formula  space group  case  experiment  theory  remark  result
ordered Ga<sub>0.75</sub>Al<sub>0.25</sub>P<sub>0.5</sub>As<sub>0.5</sub>  P3m1  neutral P<sub>Ga</sub> center (next to 4 As), 32-site supercell, all Δμ = 0 relative to the elemental phases  -  DFT (PBEsol)  doubtful  defect formation energy 2.17 eV
HfZrTi<sub>4</sub>N<sub>6</sub>  C2/m  neutral Hf<sub>Ti</sub> center (site 1 of 2), 24-site supercell, all Δμ = 0 relative to the elemental phases  -  PET-OMAD-S (machine-learned potential)  -  defect formation energy 0.10 eV
BeHgTe4Zn2  Pm  -  -  PBE+D3(BJ)  -  calculated widest gap near the Fermi level 0.951 eV; calculated gap between filled and empty levels 0.951 eV
L10 NiFe  P4/mmm  -  volume 11.49 Å³/atom (diffraction)  PET-OMat-S (machine-learned potential)  -  volume 11.2 Å³/atom
H<sub>2</sub>CuSO<sub>5</sub>  P-1  atomically thin sheet, layer count 1  -  PBE+D3(BJ)  -  calculated band gap 0.60 eV
rhodochrosite (CMnO3)  R-3c, #167  neutral C vacancy, 40-atom cell, chemical potentials of the pure elements  -  r2SCAN+rVV10  doubtful: it includes the strain energy of another functional's geometry  defect formation energy 5.13 eV
YHfZrTi  Cm  -  -  TPSS  -  density of states within about 0.4 eV of the Fermi level 1.200 states/eV per atom
alpha-Sn (110) surface  -  11.5 Å layer with hydrogen surface passivation  -  PET-OMAD-S (machine-learned potential)  -  surface energy relative to the bulk and H2 molecules 0.498 J/m²
ScIn3N4  Pm-3m  neutral N vacancy (next to 6 In), 32-atom cell, from the pure elements  -  DFT (PBEsol)  -  defect formation energy 1.81 eV
marcasite-type CuSe<sub>2</sub> (010) surface  -  9.3 Å slab  -  DFT (PBEsol)  -  work function 5.19 eV
monoclinic TeCrO6  Pm  2D slab, 1 ML  -  PBE+D3(BJ)  -  calculated smallest direct gap 1.262 eV
Cd<sub>2</sub>ZnS<sub>2</sub>Se  Imm2  P<sub>Se</sub> center, on 1 of 5 sublattice sites  -  DFT (PBEsol)  -  calculated widest gap near the Fermi level 1.013 eV; calculated gap between filled and empty levels 0.000 eV
PtAuSn8  -  (010) film, about 12 Å thick (on the ordered crystal's own axes), with Ga for the outermost Sn  -  hybrid DFT (HSE06)  -  calculated band gap 0.00 eV
SnGe<sub>2</sub>C<sub>3</sub>  Cc  -  -  DFT (PBEsol)  -  lattice constant a 5.776 Å; lattice constant b 10.02 Å; lattice constant c 5.764 Å
nantokite (CuCl)  -  (110) surface plane, 5.6 Å slab  -  DFT (r2SCAN)  -  ionization energy 5.49 eV
SnCd2Se2Te  P3m1  (11-20) surface, 4.2 Å film  -  DFT (PBE)  -  electron affinity 3.34 eV
ordered GaTe<sub>0.5</sub>Se<sub>0.5</sub>  R3m  atomically thin sheet, 2 layers thick  GaTe0.5Se0.5 (alloy, monoclinic, C2/m): band gap 1.8 eV (nanostructure, photoluminescence)  DFT-LDA  -  calculated band gap 0.88 eV
Hf2ZrSe6  P-3m1  neutral Se vacancy (site 1 of 3), 36-atom cell, from the pure elements  -  DFT-LDA  doubtful: it includes the strain energy of another functional's geometry  defect formation energy 4.11 eV
ordered In<sub>0.5</sub>Ga<sub>0.5</sub>N  R3m  -  -  DFT (PBE)  -  volume 13.9 Å³/atom
ordered Sn<sub>0.5</sub>Ge<sub>1.5</sub>SiN<sub>4</sub>  Pm  Bi<sub>Ge</sub> center (site 1 of 3), on 1 of 6 sublattice sites  -  PBEsol+U  doubtful  net spin moment of the cell 0.333 μB; largest spin moment on one atom 0.061 μB
ordered Hg<sub>0.25</sub>Zn<sub>0.75</sub>Se<sub>0.5</sub>Te<sub>0.5</sub>  Pmm2  neutral V<sub>Te</sub> center (next to 2 Hg and 2 Zn), simulation box of 32 atoms  -  DFT (PBEsol)  -  mean outward shift of the defect site's first shell of neighbours -0.218 Å; largest shift of a host atom 0.879 Å
Si2CGe  P-4m2  neutral Ge-on-Si antisite, under -1% of biaxial strain in the (001) plane (on the ordered crystal's own axes), 32-atom cell  -  DFT (PBE)  -  mean outward shift of the defect site's first shell of neighbours 0.083 Å; largest shift of a host atom 0.083 Å
ZrSiC<sub>2</sub>  R3m  -  -  DFT-LDA  -  hole mass (harmonic mean over directions) 0.776 m_e
ordered Sc<sub>0.6</sub>In<sub>0.4</sub>N  C2/m  -  -  DFT (PBEsol)  -  lattice constant a 10.58 Å; lattice constant b 3.232 Å; lattice constant c 7.884 Å; density 6.139 g/cm³; mean distance to the nearest neighbour 2.235 Å; β of the conventional cell 119.4 °